{"compound": "Sr2Au2Bi", "space_group": "#127", "method": "r2SCAN+rVV10", "bulk modulus B0 [GPa]": 50}
{"compound": "Ba16ZrSn7O32", "space_group": "#12", "method": "r2SCANh", "E_form [eV atom⁻¹]": -2.71}
{"compound": "La3AsS6", "space_group": "Cmc21", "method": "the study of doping limits (r2SCAN, against HSE06's band edges)", "E_CBM − E_pin for n-type doping [eV]": 1.077}
{"compound": "Er2InSe", "space_group": "#63", "method": "r2SCAN+rVV10", "shear modulus G [GPa]": 41, "Young's modulus of elasticity [GPa]": 104}
{"compound": "Ge3As2Te6", "space_group": "#166", "method": "r2SCAN", "volume per atom [Å³ per atom]": 27.9}
{"compound": "chalcopyrite cadmium silicon arsenide(101) surface", "space_group": "#122", "method": "r2SCAN", "γ_surf [J/m2]": 0.77}
{"compound": "Nb27N", "space_group": "I4/mmm", "system": "no spin", "method": "r2SCAN", "mass density [g/cm^3]": 8.49, "energy of cohesion [eV atom⁻¹]": 6.48, "total density of states (TDOS) at EF [per eV per atom]": 1.128}
{"compound": "Y2(CN2)3", "space_group": "R-3c", "system": "(01-12) surface", "method": "r2SCAN", "IE (semilocal DFT) [eV]": 6.55, "electron affinity (semilocal DFT) [eV]": 2.15}
{"compound": "CsAu3S2", "space_group": "#164", "method": "r2SCAN", "volume per atom [Å³ per atom]": 30.1, "observed": "volume 28.11 Å³/atom (diffraction)"}
{"compound": "ScAlCO", "space_group": "#166", "method": "TASK", "calculated Eg [eV]": 0.90}
{"compound": "Rb2NpO4", "space_group": "#139", "system": "neutral point defect V_{O}, O-rich limit", "method": "r2SCAN+U", "formation energy E_f [eV]": 3.56}
{"compound": "Ca3Mg2Fe(CO3)6", "space_group": "#2", "method": "r2SCAN+U", "shear modulus G [GPa]": 42, "Young's modulus of elasticity [GPa]": 111}
{"compound": "MgCd2ZnTe4", "space_group": "#82", "method": "the study of doping limits (r2SCAN, against HSE06's band edges)", "VBM-referenced Fermi energy at the hole-doping limit [eV]": -0.08, "E_CBM − E_pin for n-type doping [eV]": -0.05}
{"compound": "Cu2CdSiSe4(010) surface", "space_group": "#31", "method": "r2SCAN", "γ_surf [J/m2]": 0.19}
{"compound": "Mg4Ga8Sn3SiN16(101) surface", "space_group": "#119", "method": "r2SCAN", "remark": "may be polar", "γ_surf [J/m2]": 2.24}
{"compound": "VS3(001) surface", "space_group": "#11", "method": "r2SCAN+D4", "γ_surf [J/m2]": 0.15}
{"compound": "LiMnF6", "space_group": "R-3", "method": "r2SCAN+rVV10", "E_form [eV atom⁻¹]": -2.50}
{"compound": "Ba4Zn3Al(012) surface", "space_group": "#25", "method": "r2SCAN", "γ_surf [J/m2]": 0.54}
{"compound": "ThGe", "space_group": "Pnma", "system": "(010) surface", "method": "r2SCAN", "γ_surf [J/m2]": 1.19}
{"compound": "YPt5As(001) surface", "space_group": "#123", "method": "r2SCAN", "CO adsorption energy using the regularized-restored SCAN (r²SCAN) functional [eV]": -1.57}
{"compound": "Ba6Lu2W3O18", "space_group": "#166", "method": "HSE06", "volume per atom [Å³ per atom]": 14.6, "observed": "volume 14.50 Å³/atom (diffraction)"}
{"compound": "Er5As4Se(010) surface", "space_group": "#71", "method": "r2SCAN+rVV10", "electron work function [eV]": 3.42}
{"compound": "beta-nickel pyroarsenate", "method": "r2SCAN", "net spin moment [μB/atom]": 0.00}
{"compound": "silver aluminate", "space_group": "#194", "method": "r2SCAN", "r2SCAN electronic dielectric constant": 5.31}